Ca3Zr2O7 (#63) by PBE0 -> electronic permittivity 3.74, lowest optical vibration at Γ -142 cm⁻¹, highest vibration at Γ, with the longitudinal shift 797 cm⁻¹
NaCl-type SnAs by phonons alone in r²SCAN, at 300 K -> mean free path of electrons at 300 K in r2SCAN 10.4 nm
Ti4CO5 (#12) by r²SCAN, from the optical spectrum -> plasma energy of the free electrons 2.49 eV
CdTe (#216), temperature: 300 by Boltzmann equation in PET-MAD, on a structure that the potential relaxed and DFT didn't -> mean lattice thermal conductivity at 300 K by the Boltzmann equation in a learned potential 5.54 W/(m K), lattice thermal conductivity in its best direction at 300 K by the Boltzmann equation in a learned potential 5.54 W/(m K), lattice thermal conductivity in its worst direction at 300 K by the Boltzmann equation in a learned potential 5.54 W/(m K), ratio of the best direction's lattice thermal conductivity to the worst's at 300 K by the Boltzmann equation in a learned potential 1.00, mean lattice thermal conductivity with one isotope of each element at 300 K by the Boltzmann equation in a learned potential 5.67 W/(m K), mean width of the phonons, as a share of their frequency, at 300 K by the Boltzmann equation in a learned potential 3.13 %; vs measured: thermal conductivity 5.85 W/(m K) (sphalerite, 300 K)
AgZn2GaSe4 (110) surface (#121) by r2SCAN -> surface energy 0.4 J/m2
Y6Te2S (10-4) surface (#14) by r2SCAN -> work function 3.1 eV
Sc3ZrO (R3m), (0001) surface by r2SCAN -> surface energy 1.3 J/m2
Mg16InAl12 (#217) by phonons alone in PBEsol, at 300 K -> mean free path of electrons at 300 K 13.4 nm
Mg3TeO6 (R-3) by r2SCAN -> electronic permittivity by r2SCAN 3.12
Zr3ZnN (Cmcm) by r²SCAN+rVV10, from the optical spectrum -> plasma energy of the free electrons 3.31 eV
rock-salt CaTe (#225), temperature: 300 by Boltzmann equation in r²SCAN -> mean lattice thermal conductivity in r2SCAN at 300 K 10.03 W/(m K), lattice thermal conductivity in its worst direction at 300 K by the Boltzmann equation in r2SCAN 10.03 W/(m K), ratio of the best direction's lattice thermal conductivity to the worst's at 300 K by the Boltzmann equation in r2SCAN 1.00, mean width of the phonons, as a share of their frequency, in r2SCAN at 300 K 1.4 %, share of the lattice thermal conductivity that is tunnelling between modes at 300 K by the Boltzmann equation in r2SCAN 0.51 %
X1-La2SiO5 by PBE0 -> energy of formation -3.5 eV/atom
InGaN2 (Pmc21) by HSE06 -> calculated least direct gap 1.63 eV, density 6.64 g/cm³, energy above competing phases 70 meV/atom; vs measured: In0.5Ga0.5N (alloy, wurtzite, P63mc): band gap 1.75 eV (film, 295 K, optical absorption)
SrRhCd2 (130) surface (#63) by r2SCAN -> surface energy 0.8 J/m2
Zr3Sn7O20 (#65) by r2SCAN -> density 6.37 g/cm³, energy above competing phases 42 meV/atom, cohesive energy 5.58 eV/atom
Ba3Sc4O9 (R-3) by r2SCAN -> net moment 0.0 μB/atom
Mn2Pd9Sb (P4/mmm), (112) surface by r2SCAN -> surface energy 1.5 J/m2
NaSn3SbTe5 (#160) by Boltzmann equation in the hybrid HSE06 -> mean width of the phonons, as a share of their frequency, in HSE06 at 300 K 10.9 %
HfV3O9 (#9) by r²SCAN+U -> shear modulus 25 GPa, Young's modulus 62 GPa
AgCuAl2Se4 (I-4) by r2SCAN -> volume 23 Å³/atom
Hf2Zr3N4 (#164) by r2SCAN -> mean ε2 of the transitions between bands from 800 to 2500 nm 46.1, mean absorption of a small sphere in water from 700 to 1350 nm 5.0 μm² per μm³, mean absorption of a small sphere in water from 400 to 700 nm 32.0 μm² per μm³
PtInGe (102) surface (#129) by r²SCAN+rVV10 -> surface energy 1.2 J/m2
Sc4Mg3Al (#123) by r2SCAN -> energy of formation -0.2 eV/atom
Sc5ZrN4 (C2/m) by Meep, on r²SCAN -> wire-grid extinction ratio at 248 nm 26.8 dB
YAl3Ge3 (#148) by r2SCAN -> density 4.20 g/cm³, energy above competing phases -6 meV/atom, cohesive energy 4.15 eV/atom, states at Fermi level 0.11 per eV per atom
ordered Mg0.5Hg0.5Te (#122), temperature: 300, mass of: Mg, mass: 200.6 by Boltzmann equation in r²SCAN, with Mg's mass set to 200.6 -> mean lattice thermal conductivity at 300 K by the Boltzmann equation in r2SCAN, with one element's mass changed 1.15 W/(m K), lattice thermal conductivity in its best direction at 300 K by the Boltzmann equation in r2SCAN, with one element's mass changed 1.18 W/(m K), lattice thermal conductivity in its worst direction at 300 K by the Boltzmann equation in r2SCAN, with one element's mass changed 1.13 W/(m K), ratio of the best direction's lattice thermal conductivity to the worst's at 300 K by the Boltzmann equation in r2SCAN, with one element's mass changed 1.04, mean lattice thermal conductivity with one isotope of each element at 300 K by the Boltzmann equation in r2SCAN, with one element's mass changed 1.15 W/(m K), mean width of the phonons, as a share of their frequency, at 300 K by the Boltzmann equation in r2SCAN, with one element's mass changed 3.60 %
γ-Ag2WO4 (Fd-3m), gap: own by MPB, on r²SCAN with the gap of HSE06 -> shortest wavelength at which a waveguide's dispersion is anomalous 636 nm
stannite Cu2CdSiTe4 (I-42m) by r²SCAN+rVV10 -> least Grüneisen parameter of a zone-centre line above 50 cm⁻¹ -0.19, highest zone-centre line's Grüneisen parameter 1.25, highest Raman-active line's slope with pressure 7.84 cm⁻¹ per GPa, highest zone-centre line's slope with pressure 7.84 cm⁻¹ per GPa, highest vibration at Γ, without the longitudinal shift 356 cm⁻¹, bulk modulus under hydrostatic pressure 57 GPa
Ca2InTaO6 (#14) by r2SCAN -> density 6.28 g/cm³, energy above competing phases -12 meV/atom, cohesive energy 6.14 eV/atom
ordered Mg0.5Cd0.5Te (#115) by HSE06 -> energy of formation -0.8 eV/atom
CaPdIn (#189) by r2SCAN -> net moment 0.0 μB/atom
Y2SbSe (#59) by isotropic Eliashberg theory in r²SCAN -> superconducting temperature by isotropic Eliashberg theory 0.2 K